Computed values

CsCu3Se2 [P-3m1]; DD-r²SCANH with spin-orbit coupling; excess of the least direct gap over the band gap by DD-r2SCANH: 0.03 eV
calcium diazenide [I4/mmm]; r²SCANh; volume: 12.9 Å³ per atom
Y2Fe2Co9Ni6 [R-3m]; r2SCAN meta-GGA; lead of parallel spins over the best other order: 128 meV per magnetic atom
Ni4CdP3 [Imm2]; r2SCAN meta-GGA; density: 7.08 g/cm³; energy above competing phases: -1 meV/atom; cohesive energy: 4.17 eV/atom; states at Fermi level: 0.41 per eV per atom
DyReB2 [Pnma]; DFT (PBE) (remark: 4f moments left out); magnetic moment: 0.00 μB per atom
(101) ditantalum silicide surface [I4/mcm]; r2SCAN meta-GGA; work function: 3.98 eV
Nowotny–Juza LiCdAs; r²SCANh; volume: 20.5 Å³ per atom
RbNa2AuS2 [Pnnm]; HSE06 hybrid DFT; computed least direct gap: 3.23 eV; density: 3.91 g/cm³; energy above competing phases: -17 meV/atom
Co9P [P4/m]; r2SCAN meta-GGA; density: 8.63 g/cm³; energy above competing phases: 142 meV/atom; cohesive energy: 4.59 eV/atom; states at Fermi level: 0.88 per eV per atom
Sr2MnMoO5 [Ima2]; r²SCAN+U; magnetic moment: 0.00 μB per atom
copper(II) oxide [P6222]; r²SCAN+rVV10; density: 6.84 g/cm³; energy above competing phases: 82 meV/atom; cohesive energy: 4.21 eV/atom; vs experiment: CuO (C2/c): density 6.4 g/cm³ (293 to 298 K), cohesive energy 741 kJ/mol (heats of formation)
cadmium thioaluminate [I-42m]; HSEsol; computed least direct gap: 3.69 eV; density: 3.20 g/cm³; energy above competing phases: 43 meV/atom; vs experiment: CdAl2S4 (I-4): band gap 3.94 eV (single crystal, 85 K, transmittance and reflectance); CdAl2S4 (thiogallate, I-4): density 3.06 g/cm³
manganese iodide [I-42d]; r²SCAN+U+rVV10; largest altermagnetic splitting: 0.24 eV; lead of the best altermagnetic order over the best other: 7.7 meV per magnetic atom
RbLaHf2O6 [P4/mmm]; r²SCAN+rVV10; density: 8.10 g/cm³; cohesive energy: 7.15 eV/atom
NaYFe2O6 [P21]; r²SCAN+U; density: 5.03 g/cm³
HgBr2 [Pnma]; HSE06 hybrid DFT; computed band gap: 3.11 eV; vs experiment: HgBr2 (Cmc21): band gap 3.5 eV
matlockite-type barium hydride chloride; HSE06 hybrid DFT; computed band gap: 4.53 eV
Zr5Al3 [I4/mmm]; r2SCAN meta-GGA; computed band gap: 0.00 eV
LiGd4O2N3 [C2/m]; r2SCAN meta-GGA; largest atomic moment: 6.86 μB; magnetisation: 0.00 T; lead of parallel spins over the best other order: -2 meV per magnetic atom
LiAg2Te [Cmcm]; r²SCAN+rVV10; volume: 21.3 Å³ per atom
Cs2LaLuO4 [C2/m]; r2SCAN meta-GGA; computed band gap: 2.89 eV
Ag2Be6S7 [I-4m2]; DFT (PBE); volume: 15.2 Å³ per atom
Li2LaSiO4F [I4/mcm]; the learned potential PET-MAD, at its own relaxed structure and not DFT's; volume in a learned potential, at its own relaxed structure: 11.82 Å³ per atom; formation energy in a learned potential, at its own relaxed structures: -3.159 eV per atom; energy above rivals in a learned potential, at its own relaxed structures: 66 meV per atom
lithium hafnate [C2/c]; DFT (PBE); volume: 10.2 Å³ per atom
Ba2PdCu3 [P6/mmm]; r2SCAN meta-GGA; volume: 24.8 Å³ per atom
tetragonal CsPb2Br5 [I4/mcm]; r²SCAN+rVV10; volume: 33.5 Å³ per atom
cubic cesium sodium iron chloride; r²SCAN+U+rVV10; volume: 27.0 Å³ per atom; vs experiment: volume 27.64 Å³/atom (300 K, diffraction)
K2LiAgF6 [Fm-3m]; r2SCAN meta-GGA; volume: 13.6 Å³ per atom
V4WGaC4 [P-6m2]; r2SCAN meta-GGA; volume: 10.3 Å³ per atom
AlCrO3 [R3c]; r²SCAN+rVV10; volume: 9.1 Å³ per atom
SnTeS4 [P-3m1]; derived from the RPA on formation and cohesion (on PBEsol's orbitals); formation energy per S atom by the RPA: -0.29 eV
potassium hexaiodotechnetate(IV) [Fm-3m]; r²SCAN+rVV10; largest atomic moment: 2.34 μB; magnetisation: 0.00 T; lead of parallel spins over the best other order: -19 meV per magnetic atom